{"formula": "HgTh3O2F2", "sg": "P3m1", "xc": "the learned potential PET-MAD, at its own relaxed structure and not DFT's", "volume in a learned potential, at its own relaxed structure [Å³ per atom]": 20.99, "formation energy in a learned potential, at its own relaxed structures [eV per atom]": -2.781, "energy above rivals in a learned potential, at its own relaxed structures [meV per atom]": 280}
{"formula": "KAg6F3", "sg": "R-3m", "xc": "the learned potential PET-MAD, at its own relaxed structure and not DFT's", "volume in a learned potential, at its own relaxed structure [Å³ per atom]": 17.99, "formation energy in a learned potential, at its own relaxed structures [eV per atom]": -1.061, "energy above rivals in a learned potential, at its own relaxed structures [meV per atom]": 40}
{"formula": "SnPtBa3", "sg": "Pnma", "xc": "the learned potential PET-MAD, at its own relaxed structure and not DFT's", "volume in a learned potential, at its own relaxed structure [Å³ per atom]": 40.52, "formation energy in a learned potential, at its own relaxed structures [eV per atom]": -0.792, "energy above rivals in a learned potential, at its own relaxed structures [meV per atom]": 64}
{"formula": "AlCoBO4", "sg": "I-4", "xc": "the learned potential PET-OMATPES, at its own relaxed structure and not DFT's", "volume in a learned potential, at its own relaxed structure [Å³ per atom]": 10.14, "formation energy in a learned potential, at its own relaxed structures [eV per atom]": -2.406, "energy above rivals in a learned potential, at its own relaxed structures [meV per atom]": 57}
{"formula": "Be4Pt3", "sg": "R-3", "xc": "the learned potential PET-MAD, at its own relaxed structure and not DFT's", "volume in a learned potential, at its own relaxed structure [Å³ per atom]": 11.04, "formation energy in a learned potential, at its own relaxed structures [eV per atom]": -0.662, "energy above rivals in a learned potential, at its own relaxed structures [meV per atom]": 65}
{"formula": "IrRe3Hf9Si", "sg": "P6_3/mmc", "xc": "the learned potential PET-MAD, at its own relaxed structure and not DFT's", "volume in a learned potential, at its own relaxed structure [Å³ per atom]": 19.16, "formation energy in a learned potential, at its own relaxed structures [eV per atom]": -0.498, "energy above rivals in a learned potential, at its own relaxed structures [meV per atom]": 49}
{"formula": "FeWP", "sg": "Cmcm", "xc": "the learned potential PET-OMATPES, at its own relaxed structure and not DFT's", "volume in a learned potential, at its own relaxed structure [Å³ per atom]": 11.71, "formation energy in a learned potential, at its own relaxed structures [eV per atom]": 0.033, "energy above rivals in a learned potential, at its own relaxed structures [meV per atom]": 334}
{"formula": "Ni7Ta6C3", "sg": "I4mm", "xc": "the learned potential PET-OMATPES, at its own relaxed structure and not DFT's", "volume in a learned potential, at its own relaxed structure [Å³ per atom]": 12.22, "formation energy in a learned potential, at its own relaxed structures [eV per atom]": -0.390, "energy above rivals in a learned potential, at its own relaxed structures [meV per atom]": 93}
{"formula": "Be3Pt4La2Si", "sg": "Ibam", "xc": "the learned potential PET-MAD, at its own relaxed structure and not DFT's", "volume in a learned potential, at its own relaxed structure [Å³ per atom]": 17.28, "formation energy in a learned potential, at its own relaxed structures [eV per atom]": -0.942, "energy above rivals in a learned potential, at its own relaxed structures [meV per atom]": 71}
{"formula": "VLaNa2O5", "sg": "I4/mcm", "xc": "the learned potential PET-OMATPES, at its own relaxed structure and not DFT's", "volume in a learned potential, at its own relaxed structure [Å³ per atom]": 12.86, "formation energy in a learned potential, at its own relaxed structures [eV per atom]": -2.661, "energy above rivals in a learned potential, at its own relaxed structures [meV per atom]": 123}
{"formula": "NpRbO4", "sg": "P4/nmm", "xc": "the learned potential PET-OMATPES, at its own relaxed structure and not DFT's", "volume in a learned potential, at its own relaxed structure [Å³ per atom]": 16.51, "formation energy in a learned potential, at its own relaxed structures [eV per atom]": -2.530, "energy above rivals in a learned potential, at its own relaxed structures [meV per atom]": 136}
{"formula": "UK3N3", "sg": "Amm2", "xc": "the learned potential PET-OMATPES, at its own relaxed structure and not DFT's", "volume in a learned potential, at its own relaxed structure [Å³ per atom]": 22.17, "formation energy in a learned potential, at its own relaxed structures [eV per atom]": -0.547, "energy above rivals in a learned potential, at its own relaxed structures [meV per atom]": 176}
{"formula": "RbAlSi3O8", "sg": "P1", "xc": "the learned potential PET-MAD, at its own relaxed structure and not DFT's", "volume in a learned potential, at its own relaxed structure [Å³ per atom]": 16.17, "formation energy in a learned potential, at its own relaxed structures [eV per atom]": -3.010, "energy above rivals in a learned potential, at its own relaxed structures [meV per atom]": 39}
{"formula": "VCs3As2", "sg": "C2/c", "xc": "the learned potential PET-OMATPES, at its own relaxed structure and not DFT's", "volume in a learned potential, at its own relaxed structure [Å³ per atom]": 41.13, "formation energy in a learned potential, at its own relaxed structures [eV per atom]": -0.526, "energy above rivals in a learned potential, at its own relaxed structures [meV per atom]": 25}
{"formula": "Na4NiTaO6", "sg": "C2", "xc": "the learned potential PET-OMATPES, at its own relaxed structure and not DFT's", "volume in a learned potential, at its own relaxed structure [Å³ per atom]": 11.06, "formation energy in a learned potential, at its own relaxed structures [eV per atom]": -2.098, "energy above rivals in a learned potential, at its own relaxed structures [meV per atom]": 52}
{"formula": "SnAlPt", "sg": "F-43m", "xc": "the learned potential PET-MAD, at its own relaxed structure and not DFT's", "volume in a learned potential, at its own relaxed structure [Å³ per atom]": 19.50, "formation energy in a learned potential, at its own relaxed structures [eV per atom]": -0.706, "energy above rivals in a learned potential, at its own relaxed structures [meV per atom]": 37}
{"formula": "GdOF", "sg": "C2/m", "expt.": "GdOF (R-3m): formation enthalpy = -1201 kJ/mol, or -4.148 eV/atom (powder, 298 K, oxide melt drop solution calorimetry)", "xc": "the learned potential PET-OMATPES, at its own relaxed structure and not DFT's", "volume in a learned potential, at its own relaxed structure [Å³ per atom]": 13.84, "formation energy in a learned potential, at its own relaxed structures [eV per atom]": -4.085, "energy above rivals in a learned potential, at its own relaxed structures [meV per atom]": 38}
{"formula": "V2NaF7", "sg": "I4/mmm", "xc": "the learned potential PET-OMATPES, at its own relaxed structure and not DFT's", "volume in a learned potential, at its own relaxed structure [Å³ per atom]": 11.47, "formation energy in a learned potential, at its own relaxed structures [eV per atom]": -3.132, "energy above rivals in a learned potential, at its own relaxed structures [meV per atom]": 97}
{"formula": "LiAg", "sg": "R-3m", "expt.": "LiAg (Pm-3m): volume = 15.90 Å³/atom (diffraction)", "xc": "the learned potential PET-MAD, at its own relaxed structure and not DFT's", "volume in a learned potential, at its own relaxed structure [Å³ per atom]": 16.05, "formation energy in a learned potential, at its own relaxed structures [eV per atom]": -0.131, "energy above rivals in a learned potential, at its own relaxed structures [meV per atom]": 40}
{"formula": "LuLaTeO6", "sg": "P-31c", "xc": "the learned potential PET-MAD, at its own relaxed structure and not DFT's", "volume in a learned potential, at its own relaxed structure [Å³ per atom]": 14.62, "formation energy in a learned potential, at its own relaxed structures [eV per atom]": -2.677, "energy above rivals in a learned potential, at its own relaxed structures [meV per atom]": 53}
{"formula": "AlMnSi", "sg": "P4/nmm", "xc": "the learned potential PET-OMATPES, at its own relaxed structure and not DFT's", "volume in a learned potential, at its own relaxed structure [Å³ per atom]": 13.90, "formation energy in a learned potential, at its own relaxed structures [eV per atom]": -0.315, "energy above rivals in a learned potential, at its own relaxed structures [meV per atom]": 16}
{"formula": "Hf2Co3Si", "sg": "P63/mmc", "xc": "the learned potential PET-OMATPES, at its own relaxed structure and not DFT's", "volume in a learned potential, at its own relaxed structure [Å³ per atom]": 13.28, "formation energy in a learned potential, at its own relaxed structures [eV per atom]": -0.543, "energy above rivals in a learned potential, at its own relaxed structures [meV per atom]": 33}
{"formula": "ZrScTeBr4", "sg": "P-1", "xc": "the learned potential PET-MAD, at its own relaxed structure and not DFT's", "volume in a learned potential, at its own relaxed structure [Å³ per atom]": 32.43, "formation energy in a learned potential, at its own relaxed structures [eV per atom]": -1.637, "energy above rivals in a learned potential, at its own relaxed structures [meV per atom]": 55}
{"formula": "VCrCl4F", "sg": "C2/c", "xc": "the learned potential PET-OMATPES, at its own relaxed structure and not DFT's", "volume in a learned potential, at its own relaxed structure [Å³ per atom]": 23.63, "formation energy in a learned potential, at its own relaxed structures [eV per atom]": -1.857, "energy above rivals in a learned potential, at its own relaxed structures [meV per atom]": 61}
{"formula": "Ti4CeC4", "sg": "I4/m", "xc": "the learned potential PET-OMATPES, at its own relaxed structure and not DFT's", "volume in a learned potential, at its own relaxed structure [Å³ per atom]": 13.19, "formation energy in a learned potential, at its own relaxed structures [eV per atom]": -0.732, "energy above rivals in a learned potential, at its own relaxed structures [meV per atom]": 139}
{"formula": "TiYPO", "sg": "P4/nmm", "xc": "the learned potential PET-MAD, at its own relaxed structure and not DFT's", "volume in a learned potential, at its own relaxed structure [Å³ per atom]": 16.66, "formation energy in a learned potential, at its own relaxed structures [eV per atom]": -2.322, "energy above rivals in a learned potential, at its own relaxed structures [meV per atom]": 149}
{"formula": "AgGdZn2Te4", "sg": "I-42m", "xc": "the learned potential PET-OMATPES, at its own relaxed structure and not DFT's", "volume in a learned potential, at its own relaxed structure [Å³ per atom]": 32.98, "formation energy in a learned potential, at its own relaxed structures [eV per atom]": -0.702, "energy above rivals in a learned potential, at its own relaxed structures [meV per atom]": 134}
{"formula": "LaLi4Ge2", "sg": "Cmmm", "xc": "the learned potential PET-MAD, at its own relaxed structure and not DFT's", "volume in a learned potential, at its own relaxed structure [Å³ per atom]": 19.31, "formation energy in a learned potential, at its own relaxed structures [eV per atom]": -0.492, "energy above rivals in a learned potential, at its own relaxed structures [meV per atom]": 74}
{"formula": "Cr2SiO4", "sg": "Fddd", "expt.": "volume = 10.89 Å³/atom (diffraction)", "xc": "the learned potential PET-OMATPES, at its own relaxed structure and not DFT's", "volume in a learned potential, at its own relaxed structure [Å³ per atom]": 11.23, "formation energy in a learned potential, at its own relaxed structures [eV per atom]": -2.342, "energy above rivals in a learned potential, at its own relaxed structures [meV per atom]": 124}
{"formula": "V2KSiO6", "sg": "Cc", "xc": "the learned potential PET-OMATPES, at its own relaxed structure and not DFT's", "volume in a learned potential, at its own relaxed structure [Å³ per atom]": 12.28, "formation energy in a learned potential, at its own relaxed structures [eV per atom]": -2.668, "energy above rivals in a learned potential, at its own relaxed structures [meV per atom]": 19}
{"formula": "Cs6Fe2Ge5As7", "sg": "P3m1", "xc": "the learned potential PET-OMATPES, at its own relaxed structure and not DFT's", "volume in a learned potential, at its own relaxed structure [Å³ per atom]": 29.33, "formation energy in a learned potential, at its own relaxed structures [eV per atom]": -0.321, "energy above rivals in a learned potential, at its own relaxed structures [meV per atom]": 128}
{"formula": "RuP3", "sg": "C2/c", "xc": "the learned potential PET-MAD, at its own relaxed structure and not DFT's", "volume in a learned potential, at its own relaxed structure [Å³ per atom]": 15.41, "formation energy in a learned potential, at its own relaxed structures [eV per atom]": -0.558, "energy above rivals in a learned potential, at its own relaxed structures [meV per atom]": 42}